According to r2SCAN, tetragonal HfO4Si (space group I41/amd) ([110] axis strained uniaxially by -3%) has a lowest ω_opt(Γ) (< 0 if imaginary) of 136.3 cm⁻¹, a κl,avg (300 K) of 20.55 W/m·K, a lattice thermal conductivity perpendicular to the c axis at 300 K of 20.24 W/m·K, a lattice contribution to the c-axis thermal conductivity at 300 K of 21.17 W/m·K and an average κL at 300 K (isotopically pure) of 20.69 W/m·K. In experiments on unstrained HfO4Si (I41/amd), the thermal conductivity is 11 W/(m K) (polycrystal, 295 K) and the thermal conductivity is 13.3 W/(m K) (polycrystal, 97.6% dense, 303 K, laser flash and hot disk).